crystal & space group & system & expt. & method & remark & result \\
\hline
BaMgSe2O7 & Ama2 & - & - & r2SCAN & - & electron effective mass m* 0.80 m_0 \\
CsLiI2 & P-3m1 & - & - & GW (G0W0@PBE) & - & calculated minimum direct band gap 5.128 eV \\
Ga5P3As2 & R3m & ε_biax = +2.4% in the (0001) plane & - & PBE & - & average volume per atom 23 Å3/atom \\
In3SbP2 & I-4m2 & ε_biax = -0.5% in the (110) plane & - & PET-OMat-S (machine-learned potential) & - & average volume per atom 29 Å3/atom \\
Pd2AuAg & C2/m & - & - & LAK & - & calculated band gap 0.0 eV \\
MnS2 & Pa-3 & on the lattice of MnSe2 & unstrained MnS2 (pyrite, Pa-3): ordered moment 5 μB (for Mn) & r2SCAN & - & DOS within ~0.4 eV of EF 0.351 states/eV per atom; DOS spin polarization near EF 62.36 %; maximum site-projected spin moment 3.542 Bohr magnetons \\
Ag2In & P63/mmc & - & - & MACE-MPA-0 (machine-learned potential) & - & ΔEf 0.0 eV per atom \\
GeSn2N4 & Pm & - & - & SevenNet-0 (machine-learned potential) & - & incompressibility 94 GPa \\
zirconium disulphide (ZrS2) & - & ultrathin sheet, -1.5% uniaxial strain along the shortest lattice vector & - & PBE & - & lowest optical-branch frequency at the BZ center (negative for an imaginary mode) 144.1 cm⁻¹ \\
osmium monosilicide (OsSi) & Pm-3m & - & OsSi (P213): volume 13.22 Å³/atom (diffraction) & PBE & - & average volume per atom 13 Å3/atom \\
AgLi2Sb & Fm-3m & - & AgLi2Sb (F-43m): volume 17.83 Å³/atom (diffraction) & PBE+D4 & - & average volume per atom 17 Å3/atom \\
V4P & Pm-3m & - & - & PET-MAD-S 1.6 (machine-learned potential) & - & C11 288.9 GPa; C12 101.3 GPa; C44 -30.77 GPa \\
PtPb2 & I4/mcm & - & - & PBE & - & average volume per atom 25 Å3/atom \\
Sc2CrSiN4 & P-6m2 & - & - & PBE & - & average volume per atom 11 Å3/atom \\
tetragonal barium dioxide & - & - & a = 5.351 Å (tetragonal), density 5.43 g/cm³ (tetragonal) & PBE & - & a-axis lattice constant 3.835 Å; lattice parameter c 6.919 Å; ρ_calc 5.527 g/cc; average nearest-neighbor distance ⟨dNN⟩ 1.903 Å; shortest Ba–X distance (X in the first shell) 2.710 Å; first-shell Ba bond distance (max.) 2.813 Å \\
NbMoSe3Te & P3m1 & - & - & LDA & doubtful: it includes the strain energy of another functional's geometry & ΔEf -0.7 eV per atom \\
In2Hf2O7 & C2/m & - & - & LDA & - & lowest optical-branch frequency at the BZ center (negative for an imaginary mode) -33.14 cm⁻¹ \\
Ba2PbHf3O9 & P4/mmm & ε_biax = -1.5% in the (110) plane & - & PBE & - & strain component in the direction normal to (110) 1.044 % \\
tungsten(IV) sulfide (WS2) & Fd-3m & fixed SnS2 cell & WS2 (P63/mmc): Young's modulus 302.4 GPa (monolayer) & r2SCAN & - & VRH shear modulus G 12.70 GPa; isotropic Young's modulus in the Voigt–Reuss–Hill (VRH) scheme 21.36 GPa; C11 31.27 GPa; C12 -7.54 GPa; C44 9.51 GPa; Voigt-Reuss-Hill Poisson ratio ν_VRH -0.159 \\
AuCuO & Cmme & P = 3 GPa & - & r2SCAN & - & calculated band gap 0.4 eV \\
BeCdSi2P4 & I-4 & - & - & PBE & - & hole effective mass (harmonic mean over directions) 0.310 m_0; VRH shear modulus G 51.84 GPa; isotropic Young's modulus in the Voigt–Reuss–Hill (VRH) scheme 128.8 GPa; C11 131.8 GPa; C12 56.06 GPa \\
KO3Br & R3m & sheared by +1.5% between the [0001] and [11-20] axes & - & PBEsol & - & electron effective mass m* 0.65 m_0 \\
BaSrZr2O6 & R3m & - & - & r2SCAN & doubtful & hole effective mass (harmonic mean over directions) 1.303 m_0 \\
Ca2BiCl & P3m1 & - & - & PET-MAD-S 1.6 (machine-learned potential) & without LO-TO splitting & ω_max(Γ) 233 cm⁻¹ \\
TiCoAg2Al2 & Amm2 & fixed TiCoPt2Al2 cell & - & PBEsol & - & calculated band gap 0.0 eV \\
fluorite-type barium difluoride & - & - & volume 19.86 Å³/atom (diffraction) & PBE+D3 & - & average volume per atom 20 Å3/atom \\
WMoS4 & - & ultrathin sheet, biaxial in-plane strain ε = +1% & - & PBEsol & - & E_vac − E_VBM 5.8 eV \\
elemental selenium (Se) & Pm-3m & - & Se (P21/c): volume 29.25 Å³/atom (150 K, diffraction) & PBE & - & average volume per atom 23 Å3/atom \\
hafnium(IV) sulfide (HfS2) & - & ultrathin sheet, fixed HfSe2 cell & - & PBEsol & - & calculated minimum direct band gap 2.058 eV \\
Al3SbAs2 & P3m1 & ε_biax = -3% in the (0001) plane & - & LDA & - & average volume per atom 23 Å3/atom \\
RuTi2 & Fm-3m & - & - & PBE & - & ΔEf -0.1 eV per atom \\
Zr2Fe3Ni & P63/mmc & - & - & PBE & - & net magnetization 0.0 Bohr magnetons per atom \\